DFT results

Task: estimate the DFT (PBE) result for scandium phosphate (space group I-4).
Answer: theoretical band gap 5.2 eV
As measured, ScPO4 (I41/amd) has an optical gap of 7.5 eV (powder, exciton peak in VUV luminescence excitation spectrum).